Calculated properties

[r²SCAN+rVV10] trigonal MgZn3O4 (P3m1), (11-20)-oriented surface, slab thickness = 4.9 Å: computed minimum vertical band gap = 2.268 eV; vs experiment: Mg0.25Zn0.75O (alloy, wurtzite, P63mc): band gap = 3.8 eV (film, 300 K, optical absorption)
[PET-OMAD-S (machine-learned potential)] InAlSe3 (R3c): V/N = 23 Å³/atom
[RPBE] rhombohedral Ti8C5 (R-3m) (remark: doubtful: the average over energy may be far from the value at the Fermi level itself, and can even change the other way): density of states N(E) averaged over approximately EF ± 0.4 eV = 0.505 states/eV per atom
[DFT-LDA] tetragonal TiNiCu (I4mm), (110)-oriented surface, slab thickness = 10.8 Å: work function φ = 4.8 eV
[DFT (PBE)] BaCaSb4 (Pm), Ge substituting for Sb (site 4 of 4), 1 in 16: ΔE_sub = 0.2 eV
[DFT (PBEsol)] monoclinic SnPtSSe3 (Pm), two-dimensional crystal, 2-layer-thick film (remark: doubtful): ionization potential = 5.3 eV
[DFT (PBEsol)] wurtzite ZnO (P63mc), (10-10) surface, 11.2 Å film: computed Eg = 0.9 eV; vs experiment: bulk ZnO (wurtzite, P63mc): band gap = 3.2 eV
[DFT (PBE)] rhombohedral Zn2STe (R3m), neutral native S interstitial (S(i)), 28 atoms/cell: maximum atomic displacement in the host lattice = 2.031 angstrom
[DFT (PBEsol)] rhombohedral PbHgS2 (R3m), (11-20)-oriented surface, slab thickness = 4.1 Å: specific surface energy = 0.2 J/m²
[r2SCAN meta-GGA] B1 CsI: a = 7.798 angstrom, density = 3.639 g cm⁻³, average nearest-neighbor distance = 3.899 angstrom, minimum interatomic distance = 3.899 angstrom; vs experiment: a = 7.66 Å (β, rock-salt); CsI (CsCl type, Pm-3m): density = 4.51 g/cm³
[rev-vdW-DF2] rhombohedral GeBi2S2Te2 (R3m), two-dimensional crystal, 1-layer-thick film: average nearest-neighbor distance = 2.871 angstrom, distance between the outermost atomic planes = 10.69 angstrom, a = 4.130 angstrom
[DFT-LDA] orthorhombic CaAg (Cmcm), (001)-oriented surface, slab thickness = 4.6 Å: density of states N(E) averaged over approximately EF ± 0.2 eV = 0.369 states/eV per atom